[r2SCAN+U] silver iron vanadium oxide AgFeV2O7 [P-1, triclinic] (remark: without scattering by spins): BTE-calculated LTC along the a axis at 300 K using r2SCAN+U = 1.67 W/m·K, κ_lat,b (300 K, BTE, r²SCAN+U) = 1.70 W/m·K, phonon thermal conductivity in the c direction at 300 K from the BTE with r2SCAN+U force constants = 1.68 W/m·K, maximum directional κL at 300 K from the r2SCAN+U phonon Boltzmann transport equation = 1.77 W/m·K, directionally averaged isotopically pure lattice thermal conductivity κ_lat at 300 K from the Boltzmann transport equation with r²SCAN+U = 1.70 W/m·K
[r2SCAN+rVV10] calcium ruthenium arsenide CaRu2As2 [I4/mmm, tetragonal]: elastic shear modulus = 62 GPa, modulus of elasticity = 158 GPa
[HSE06] tetragonal dysprosium niobate (remark: 4f levels left out): calculated minimum vertical gap between the valence and conduction bands = 5.74 eV, calculated electronic band gap Eg with SOC included = 5.58 eV [experimental value: DyNbO4 (monoclinic fergusonite, C2/c): band gap = 4.9 eV (powder, 300 K, diffuse reflectance)]
[the bands' velocities (r2SCAN, with PBEsol's spin-orbit correction)] Hf2PSe2 [R-3m, rhombohedral]: plasma energy ħω_p calculated with r2SCAN, including any SOC shift = 3.80 eV
[r²SCAN] gamma-Nb4N3 [I4/mmm]: elastic shear modulus = 156 GPa, modulus of elasticity = 398 GPa
[Meep, on r2SCAN+rVV10] scandium rhodium zinc boride Sc2Rh5ZnB2 [P4/mbm, tetragonal]: wire-grid PER at 248 nm = 31.7 dB, TM transmittance of the wire-grid polarizer at 248 nm = 46 %
[r²SCAN] Ca2Pd2Ag intermetallic [Immm, orthorhombic]: density = 6.11 g/cm3, energy relative to competing phases = -36 meV/atom, crystal binding energy relative to isolated atoms = 3.66 eV/atom, density of states at the Fermi level = 0.30 per eV per atom
[r2SCAN+rVV10] K2MgTe2 [Ibam]: volume per atom = 36.9 Å³ per atom
[r²SCAN] gamma-calcium orthogermanate (remark: without LO-TO splitting): ω_max(Γ) = 743 cm-1
[r2SCAN+rVV10] scandium nickel sulfide Sc2NiS [Cmcm, orthorhombic]: volume per atom = 17.0 Å³ per atom
[r2SCAN+rVV10] iron arsenic sulfide [P21/c, monoclinic], (100) face, no spin: valence band maximum below the vacuum level = 5.17 eV
[r²SCAN] scandium tin antimonide Sc3SnSb2 [Cmcm, orthorhombic]: density = 5.51 g/cm3, energy relative to competing phases = 18 meV/atom, crystal binding energy relative to isolated atoms = 4.37 eV/atom, density of states at the Fermi level = 0.31 per eV per atom